| Compound | Space group | System | measured | Functional | Remark | Result |
|---|---|---|---|---|---|---|
| Hg$_{2}$MnS$_{2}$Se$_{2}$Zn | P1 | +1.5% biaxial strain in the (001) plane | - | r2SCAN | - | V/N 25.2 Å³ per atom |
| CNNbZr | R3m | - | - | PBEsol | - | ΔH$_{f}$ -1.21 eV per atom |
| LiN$_{3}$ | R$\bar{3}$m | - | - | HSE06 | - | V/N 11.2 Å³ per atom |
| HfPtS4 | P-3m1 | -2% biaxial strain in the (0001) plane | - | LDA | - | lowest zone-center optical phonon frequency (negative if imaginary) 32.81 cm^-1 |
| Ag$_{3}$FTe | R3 | - | - | SevenNet-0 (machine-learned potential) | - | bulk modulus 18 GPa |
| GeNiPtSi | Pmm2 | at 5 GPa | - | SOGGA | - | lowest zone-center optical phonon frequency (negative if imaginary) 141.4 cm^-1 |
| Ba$_{2}$GeO$_{4}$ | I4/mmm | +2% uniaxial strain along [001], other dimensions held | - | HISS | - | computed band gap 5.16 eV |
| AlCoHfRu | F$\bar{4}$3m | on the lattice of HfRuIrAl | - | r2SCAN | - | near-Fermi-level density of states (DOS, window half-width ≈ 0.2 eV) 0.071 states/eV per atom; maximum spin magnetic moment on a single atom 0.055 μ_B |
| PtTeY$_{2}$ | R3m | - | - | rev-vdW-DF2 | - | V/N 27.3 Å³ per atom |
| Hf$_{5}$Sc | P$\bar{6}$2m | - | - | HSE06 | - | ΔH$_{f}$ -0.02 eV per atom |
| BiO$_{4}$Y | I4$_{1}$/amd | - | - | r2SCAN+D3(BJ)-ATM | - | ΔH$_{f}$ -2.05 eV per atom |
| Ga$_{5}$N$_{6}$Sc | P3m1 | - | - | r2SCANh | - | computed band gap 3.17 eV |
| TiPtAu2 | Cmcm | - | - | SOGGA11 | - | near-Fermi-level density of states (DOS, window half-width ≈ 0.2 eV) 0.770 states/eV per atom |
| ZrS2 | R-3m | +0.5% biaxial strain in the (0001) plane | unstrained ZrS2 (P-3m1): highest zone-centre phonon 335 cm⁻¹ (Raman at room temperature) | r2SCAN+D3(BJ) | without LO-TO splitting | highest phonon wavenumber at q = 0 (without LO–TO splitting) 349 cm^-1 |
| HScTe | P$\bar{6}$m2 | - | - | HSE06 | - | computed band gap 1.17 eV |
| MgZnSiO4 | Imma | - | - | PBEsol | - | electron effective mass m* 0.33 m_0 |